{"formula": "TiO2", "sg": "P3221", "measured": "TiO2 (P42/mnm): formation enthalpy -943.9 kJ/mol (298 K, CODATA review of thermochemical data)", "xc": "r²SCAN", "formation energy [eV per atom]": -3.22}
{"formula": "CoNi5", "sg": "Cmmm, #65", "case": "at the lattice parameters of CoCu5", "xc": "PBEsol", "lowest optical-branch frequency at the BZ center (negative for an imaginary mode) [cm^-1]": 166.7}
{"formula": "CsLiZnO2", "sg": "I-4m2, #119", "xc": "r²SCAN", "electron effective mass m* [m_0]": 0.35}
{"formula": "CdMg3Te4", "sg": "Pmm2", "xc": "r²SCAN", "remark": "without LO-TO splitting", "highest-frequency Γ mode without LO–TO splitting [cm^-1]": 275}
{"formula": "BaW2Se6", "sg": "C2/m, #12", "xc": "PBEsol", "mean atomic volume [A^3/atom]": 27.5}
{"formula": "ordered Ga0.75Al0.25Sb0.75As0.25", "sg": "Pm, #6", "xc": "mBJ", "electron effective mass m* [m_0]": 0.07}
{"formula": "Mn2FeCoAl8", "sg": "I4/mmm", "xc": "r²SCAN", "electronic density of states near the Fermi level (within about 0.4 eV) [states/eV per atom]": 0.299, "spin polarization around the Fermi energy [%]": -17.13, "largest atomic spin magnetic moment [Bohr magnetons]": 2.887}
{"formula": "In2Ga3BP6", "sg": "Pmm2, #25", "xc": "HISS", "theoretical VBM–CBM gap [eV]": 1.43}
{"formula": "GaAl2N3", "sg": "Cmc21", "xc": "PBEsol", "B_0 [GPa]": 198}
{"formula": "Ba2CuO4", "sg": "I4/mmm, #139", "case": "at the lattice parameters of Ba2AgO4", "xc": "PBEsol", "electronic density of states near the Fermi level (within about 0.2 eV) [states/eV per atom]": 0.800}
{"formula": "cubic boron monoarsenide", "case": "shear strain of +5.4% between the [110] and [001] directions", "measured": "unstrained BAs (F-43m): smallest direct gap 4.12 eV (298 K, ellipsometry)", "xc": "M05-2X", "theoretical E_g (direct) [eV]": 5.520}
{"formula": "BaAsSi", "sg": "P-6m2", "xc": "PBEsol", "electrical resistivity at 300 K [μΩ-cm]": 75.2}
{"formula": "TaTiRu3", "sg": "Cmcm, #63", "xc": "r²SCAN", "remark": "without LO-TO splitting", "highest-frequency Γ mode without LO–TO splitting [cm^-1]": 308}
{"formula": "Sr2InO4", "sg": "I4/mmm, #139", "xc": "r²SCAN", "lowest optical-branch frequency at the BZ center (negative for an imaginary mode) [cm^-1]": 61.72}
{"formula": "BaMgSe2O6", "sg": "R-3", "xc": "PBEsol", "elastic stiffness coefficient c13 [GPa]": 28.11, "elastic stiffness coefficient c33 [GPa]": 77.41, "elastic stiffness coefficient c44 [GPa]": 14.12, "Poisson's ratio from the Hill-averaged bulk and shear moduli": 0.312, "polycrystalline longitudinal sound velocity [km s⁻¹]": 4.539, "isotropic aggregate V_S [km s⁻¹]": 2.370}
{"formula": "ScRhPtAu", "sg": "Pmmm, #47", "xc": "PBEsol", "lowest optical-branch frequency at the BZ center (negative for an imaginary mode) [cm^-1]": 98.52, "e-ph coupling constant": 0.321, "mean free path of electrons at room temperature [nm]": 6.072}
{"formula": "HgInPSe", "sg": "R3m, #160", "xc": "PBEsol", "B_0 [GPa]": 58}
{"formula": "CaB2SiS6", "sg": "P1", "xc": "HSE06", "electron effective mass m* [m_0]": 0.47}
{"formula": "Zn2Y2Cu2As3P", "sg": "Cm", "case": "+2% biaxial strain in the (001) plane", "xc": "PBEsol", "mean atomic volume [A^3/atom]": 18.8}
{"formula": "CdAl2SeTe3", "sg": "P1", "xc": "HISS+SOC", "mean atomic volume [A^3/atom]": 30.9}
{"formula": "WMo2", "sg": "Fd-3m, #227", "xc": "LDA", "electronic density of states near the Fermi level (within about 0.2 eV) [states/eV per atom]": 1.300}
{"formula": "Ir3Ge", "sg": "I4/mcm, #140", "xc": "MS1", "electronic density of states near the Fermi level (within about 0.4 eV) [states/eV per atom]": 0.569}
{"formula": "MgRuZn", "sg": "Imma", "xc": "LDA", "theoretical VBM–CBM gap [eV]": 0.00}
{"formula": "Sr2MnTeO6", "sg": "I4/m", "xc": "PBEsol", "remark": "not the ground state", "formation energy [eV per atom]": -2.08}